Calculated properties

Q: What does optB88-vdW give for Zn3SSe2 (I-4m2) (remark: without LO-TO splitting)?
A: The highest-frequency Γ mode without LO–TO splitting is 294 1/cm.

Task: estimate the GGA-PBEsol result for CdZnTe2 (P3m1) (-1.5% biaxial strain in the (0001) plane) (remark: without LO-TO splitting).
Answer: highest-frequency Γ mode without LO–TO splitting 179 1/cm

Task: estimate the PET-OMat-S (machine-learned potential) result for Mg4Hg4S5Se3 (R3m) (remark: without LO-TO splitting).
Answer: highest-frequency Γ mode without LO–TO splitting 355 1/cm

Task: estimate the GGA-PBE result for γ-MgH2 ((001) in-plane biaxial strain of +2%) (remark: without LO-TO splitting).
Answer: highest-frequency Γ mode without LO–TO splitting 1415 1/cm

In the lab, unstrained BaTiO3 (P4mm) shows a highest zone-centre phonon of 515 cm⁻¹ (single crystal, Raman).
Task: estimate the GGA-PBEsol result for cubic perovskite BaTiO3 ((001) in-plane biaxial strain of -2.4%) (remark: without LO-TO splitting).
Answer: highest-frequency Γ mode without LO–TO splitting 509 1/cm

Task: estimate the GGA-PBEsol result for ThZn4C4 (I4/m) (remark: without LO-TO splitting).
Answer: highest-frequency Γ mode without LO–TO splitting 558 1/cm

Experimentally, InAs (P63mc) has a highest zone-centre phonon of 217.2 cm⁻¹ (nanostructure, 78 K, Raman scattering).
Task: estimate the LDA result for wurtzite InAs (P63mc) (remark: without LO-TO splitting).
Answer: highest-frequency Γ mode without LO–TO splitting 220 1/cm

When AgCl (Fm-3m) is measured, the highest zone-centre phonon is 105 cm⁻¹ (290 K, far-infrared reflection).
Task: estimate the GGA-PBE result for AgCl (P63mc) (remark: without LO-TO splitting).
Answer: highest-frequency Γ mode without LO–TO splitting 192 1/cm

Q: What does GGA-PBEsol give for hcp Pd (remark: without LO-TO splitting)?
A: The highest-frequency Γ mode without LO–TO splitting is 224 1/cm.

Q: What does PBE+D3(BJ) give for Ag4ClI3 (P3m1) (remark: without LO-TO splitting)?
A: The highest-frequency Γ mode without LO–TO splitting is 196 1/cm.

Q: What does GGA-PBE give for BeZnO2 (P3m1) (remark: without LO-TO splitting)?
A: The highest-frequency Γ mode without LO–TO splitting is 821 1/cm.

Task: estimate the SevenNet-0 (machine-learned potential) result for Mg3Na2P2S (P4/mmm) (-2.4% biaxial strain in the (001) plane, other dimensions held) (remark: without LO-TO splitting).
Answer: highest-frequency Γ mode without LO–TO splitting 384 1/cm

Q: What does SevenNet-l3i5 (machine-learned potential) give for a 2D slab of VO2 (remark: without LO-TO splitting)?
A: The highest-frequency Γ mode without LO–TO splitting is 751 1/cm.

Q: What does PET-MAD-S 1.6 (machine-learned potential) give for δ′-NbN (P63/mmc) (remark: without LO-TO splitting)?
A: The highest-frequency Γ mode without LO–TO splitting is 662 1/cm.

Q: What does GGA-PBE give for RbBiO2 (C2/c) (remark: without LO-TO splitting)?
A: The highest-frequency Γ mode without LO–TO splitting is 525 1/cm.

Experiment gives unstrained TiO2 (rutile, P42/mnm) a highest zone-centre phonon of 826 cm⁻¹ (single crystal, B2g mode).
Task: estimate the GGA-PBEsol result for TiO2-II (Pbcn) (-1.5% uniaxial strain along [001], other dimensions held) (remark: without LO-TO splitting).
Answer: highest-frequency Γ mode without LO–TO splitting 819 1/cm

When Si3N4 (P63/m) is measured, the highest zone-centre phonon is 1045 cm⁻¹ (beta, ceramic, 300 K, micro-Raman).
Task: estimate the GGA-PBE result for beta-Si3N4 (initialized in the P63 phase) (remark: without LO-TO splitting).
Answer: highest-frequency Γ mode without LO–TO splitting 1029 1/cm

Task: estimate the GGA-PBEsol result for HfZrO4 (Cmmm) (uniaxial strain ∥ [100]: +3%, transverse dimensions constant) (remark: without LO-TO splitting).
Answer: highest-frequency Γ mode without LO–TO splitting 755 1/cm

Task: estimate the PET-MAD-S 1.6 (machine-learned potential) result for GeSn4C (Cm) (remark: without LO-TO splitting).
Answer: highest-frequency Γ mode without LO–TO splitting 587 1/cm

Measurements on CsBr (Pm-3m) find a highest zone-centre phonon of 76.39 cm⁻¹ (measured phonon dispersion).
Q: What does LAK give for CsCl-type CsBr (Pm-3m) (remark: without LO-TO splitting)?
A: The highest-frequency Γ mode without LO–TO splitting is 73 1/cm.

Q: What does PBE+D3(BJ) give for W4SeS7 (R3m) (-1% biaxial strain in the (0001) plane) (remark: without LO-TO splitting)?
A: The highest-frequency Γ mode without LO–TO splitting is 431 1/cm.

In the lab, SiO2 (P41212) shows a highest zone-centre phonon of 1196 cm⁻¹ (powder, infrared spectroscopy).
Q: What does LDA give for α-cristobalite SiO2 (P41212) (remark: without LO-TO splitting)?
A: The highest-frequency Γ mode without LO–TO splitting is 1188 1/cm.

Task: estimate the GGA-PBEsol result for SnZrO3 (R3m) ((0001) in-plane biaxial strain of -1%) (remark: without LO-TO splitting).
Answer: highest-frequency Γ mode without LO–TO splitting 604 1/cm

Task: estimate the MACE-MPA-0 (machine-learned potential) result for Zr2SnO3 (P-6m2) (remark: doubtful: it relaxed to a cell whose proportions differ from the given one's by over 8%; without LO-TO splitting).
Answer: highest-frequency Γ mode without LO–TO splitting 446 1/cm

Task: estimate the GGA-PBEsol result for Pb3Mo2O7 (I4/mmm) (remark: without LO-TO splitting).
Answer: highest-frequency Γ mode without LO–TO splitting 622 1/cm

Task: estimate the MACE-MPA-0 (machine-learned potential) result for BaPbZrHfO6 (Pmmm) (remark: without LO-TO splitting).
Answer: highest-frequency Γ mode without LO–TO splitting 747 1/cm

Q: What does MACE-MPA-0 (machine-learned potential) give for Sb2GaP3 (P-6m2) (remark: without LO-TO splitting)?
A: The highest-frequency Γ mode without LO–TO splitting is 208 1/cm.

Task: estimate the SevenNet-l3i5 (machine-learned potential) result for CsCl-type AuCd (remark: without LO-TO splitting).
Answer: highest-frequency Γ mode without LO–TO splitting 98 1/cm

Task: estimate the MACE-MPA-0 (machine-learned potential) result for RuNb2WC4 (Pmm2) (remark: without LO-TO splitting).
Answer: highest-frequency Γ mode without LO–TO splitting 540 1/cm

Q: What does LDA give for BaSrO2 (R-3m) (+1.5% [0001]/[11-20] shear strain) (remark: without LO-TO splitting)?
A: The highest-frequency Γ mode without LO–TO splitting is 415 1/cm.

Task: estimate the PET-OMat-S (machine-learned potential) result for CuPt-ordered InGaSb2 (R3m) (-1% uniaxial strain along [11-20]) (remark: without LO-TO splitting).
Answer: highest-frequency Γ mode without LO–TO splitting 194 1/cm

Q: What does SevenNet-l3i5 (machine-learned potential) give for beta-Sn3N4 (remark: without LO-TO splitting)?
A: The highest-frequency Γ mode without LO–TO splitting is 709 1/cm.